Calculated properties

LaGe3N5 [#33] by r2SCAN => volume 13 Å^3/atom
Zr2Cr4Si5 [#72] by r2SCAN => volume 14 Å^3/atom; vs experimental value: volume = 13.99 Å³/atom (diffraction)
2H-NbSe2 by r2SCAN (remark: the magnetic order is undecided) => maximum local magnetic moment 0.57 μ_B, spontaneous magnetization 0.15 T, magnitude of the spin polarisation P at the Fermi energy 60 %, energy advantage of parallel spin alignment over the best alternative arrangement 1 meV per magnetic atom
AgTaS3 [#144] by r2SCAN => E_form -0.8 eV per atom
CaCoC [#131] by r2SCAN => maximum local magnetic moment 1.66 μ_B, spontaneous magnetization 0.00 T, magnitude of the spin polarisation P at the Fermi energy 0.00 %, energy advantage of parallel spin alignment over the best alternative arrangement -131 meV per magnetic atom
CaThAu2Sn2 [#115] by r2SCAN => volume 27 Å^3/atom
Na4MoSe5 [#1] by r2SCAN => mass per unit volume 3.70 g/cm3, ΔE vs. competing phases 52 meV/atom
Fe2CuGe [#139] by r2SCAN => volume 12 Å^3/atom
WO2I2 (110) [#87] by r²SCAN+D4 => specific surface energy 0.1 J/m²
SrBiNbO5 [#14] by r2SCAN => ΔE vs. competing phases 8 meV/atom
VOF [#31], couplings: orders-hse06, transition: Curie, tesla: 5 by classical Monte Carlo in a field (on HSE06's couplings and r²SCAN+U's moments) => peak isothermal entropy change in a 5 T field 8.3 J/(kg K), peak magnitude of ΔSM per unit volume for μ₀ΔH = 5 T 36 mJ/(cm³ K)
EuNi3N3 [R-3] by r²SCAN+rVV10 (remark: the magnetic order is undecided) => maximum local magnetic moment 6.88 μ_B, spontaneous magnetization 0.47 T, magnitude of the spin polarisation P at the Fermi energy 35 %, energy advantage of parallel spin alignment over the best alternative arrangement 0.0 meV per magnetic atom
SrGe4 [#166] by r²SCAN+rVV10 => E_form -0.3 eV per atom
MgMn2Rh2P4 [#63] by r²SCAN+rVV10 => E_form -0.6 eV per atom
Li2Zn3P2H2 [#166] by r2SCAN => volume 17 Å^3/atom
SrCO3 (111) [#15] by r2SCAN => specific surface energy 0.1 J/m²
spinel-type Fe2AlO4 by r²SCAN+U => calculated band gap 0.1 eV
TeS2 [C2], (100) surface by r²SCAN+D4 => specific surface energy 0.1 J/m²
WMn3 [Cmcm] by r2SCAN => E_form 0.2 eV per atom
ZrOs3B2 [P6/mmm] by r2SCAN => volume 13 Å^3/atom
GaSi5 [#166] by r2SCAN => calculated band gap 0.0 eV
Mg2PdPt [#123] by r2SCAN => volume 16 Å^3/atom
ZrMo2O5 [P-1] by r2SCAN => maximum local magnetic moment 0.31 μ_B, spontaneous magnetization 0.00 T, magnitude of the spin polarisation P at the Fermi energy 3 %
NaAlTe2 [#26] by r2SCAN => volume 35 Å^3/atom
InAlNbSe5 [#1] by r²SCAN+rVV10 => E_form -0.9 eV per atom
IrAg [P2/m], no spin by r2SCAN => volume 16 Å^3/atom
SnNbF6 [#12] by HSE06+D3 => E_form -2.8 eV per atom
Ba2LuO5 [P-1] by r2SCAN (remark: the magnetic order is undecided) => net magnetic moment μ 0.0 μ_B/atom
ScMg2Si2 [P-1] by r2SCAN => mass per unit volume 2.42 g/cm3, ΔE vs. competing phases 117 meV/atom, E_coh per atom 3.71 eV per atom, total DOS at the Fermi energy 0.23 per eV per atom
Zr5O3 [Cm] by r2SCAN => net magnetic moment μ 0.0 μ_B/atom
ordered Zr2.5Ti0.5N [#31] by r2SCAN => volume 17 Å^3/atom
MgGe2Se5 [#122] by r²SCAN+rVV10 => mass per unit volume 4.34 g/cm3, ΔE vs. competing phases 33 meV/atom, E_coh per atom 3.50 eV per atom